Calculated properties

Calculations on monoclinic ordered Ta1.5Nb0.5O5 (#8) with HSE06@PBE yield a theoretical smallest valence-to-conduction band gap at the same k-point of 3.798 eV.

With PBE, we obtain for a sheet of TiSSe (remark: doubtful) a work function φ of 5.4 eV.

Calculations on alpha-sodium metavanadate with r²SCAN yield a theoretical band gap of 3.6 eV. Experiment gives it a band gap of 3.1 eV (powder, 295 K, diffuse reflectance).

Calculations on trigonal TaNb2P3 (#164) with PBE yield a density of 7.822 g/cm^3, a mean nearest-neighbour distance of 2.531 Å, a lattice constant a of 3.588 Å, a unit-cell edge length c of 8.752 Å and a ⟨dNN⟩ (P site, 6-fold coordination) of 2.534 Å.

With r2SCAN+rVV10, we obtain for CsGeI2Br (Pmmm) a theoretical smallest valence-to-conduction band gap at the same k-point of 1.903 eV.

With PBEsol, we obtain for Cr3Si-type Nb3Sb (+1.6% isotropic strain within the (001) plane) an energy difference ΔE with respect to the unstrained lattice of 9.368 meV/atom and an average in-plane stress (tensile positive) of 5.513 GPa.

Calculations on NiV2 (Fm-3m) with SevenNet-l3i5 (machine-learned potential) yield a c11 of 133.9 GPa, a c12 of 134.5 GPa and a c44 of -28.65 GPa.

With HSE06, we obtain for KSr2AsCl2 (P-6m2) a theoretical band gap of 1.1 eV.

Calculations on monoclinic CdSn2O3 (#12) (+2.4% axial strain in the [010] direction) with r2SCAN+D3(BJ)-ATM yield a theoretical smallest valence-to-conduction band gap at the same k-point of 2.009 eV.

Calculations on tetragonal Pt2CuAl (#123) (under uniaxial strain of +3.6% in the [001] direction, other dimensions fixed) with PBEsol (remark: without LO-TO splitting) yield an ω_max(Γ) of 234 cm⁻¹.

With PBE+D3(BJ), we obtain for Mo3ReS8 (Imm2) (-0.75% uniaxial strain along [100]) a near-Fermi-level density of states (DOS, window half-width ≈ 0.4 eV) of 0.235 states/eV per atom, an energy difference ΔE with respect to the unstrained lattice of 0.561 meV/atom and an applied uniaxial stress (σ > 0 for tension) of -1.387 GPa.

Calculations on hcp zinc (#194) (-2% axial strain in the [0001] direction) with PBEsol yield a mean ε_trans of 0.346 %.

With PET-MAD-S 1.6 (machine-learned potential), we obtain for orthorhombic CsTlIF2 (#44) an atomic volume of 31 Å³/atom.

Calculations on tetragonal Nb2Al3Co3 (#115) with PBEsol yield a density of 6.833 g/cm^3, a mean nearest-neighbour distance of 2.636 Å, a lattice constant a of 3.728 Å, a unit-cell edge length c of 7.757 Å and a ⟨dNN⟩ (Al site, 12-fold coordination) of 2.678 Å.

Calculations on orthorhombic Na2LiCr4O8 (#59) with r²SCAN yield a magnetization M of 0.7 μB/atom.

Calculations on rhombohedral yttrium orthoaluminate (#155) with r2SCAN+rVV10 yield a me* of 0.53 m_e.